{"formula": "chromium monoboride", "sg": "Cmcm, no. 63", "xc": "r2SCAN0", "local spin moment on Cr [μ_B]": 2.96}
{"formula": "K3Cr2P3S12", "sg": "P21/c", "xc": "PBE+U", "remark": "it relaxed far from the starting structure", "local spin moment on Cr [μ_B]": 2.91}
{"formula": "Cr23C6", "sg": "Fm-3m, no. 225", "xc": "vdW-DF2", "local spin moment on Cr [μ_B]": 0.00}
{"formula": "mercury chromium selenide", "sg": "Fd-3m, no. 227", "xc": "rev-vdW-DF2", "local spin moment on Cr [μ_B]": 2.84, "lab value": "ordered moment = 3 μB (for Cr, 2 K, saturation magnetization per Cr ion)"}
{"formula": "chromium(III) fluoride", "sg": "R-3c, no. 167", "xc": "LAK", "local spin moment on Cr [μ_B]": 2.41, "lab value": "ordered moment = 3 μB (rhombohedral VF3 type, for Cr, neutron diffraction)"}
{"formula": "rutile-type chromium dioxide", "xc": "r2SCAN+U", "local spin moment on Cr [μ_B]": 1.91}
{"formula": "chromium germanium carbide MAX phase", "xc": "vdW-DF2", "local spin moment on Cr [μ_B]": 1.00}
{"formula": "chromium gallium carbide", "sg": "P63/mmc, no. 194", "xc": "rev-vdW-DF2", "local spin moment on Cr [μ_B]": 0.49}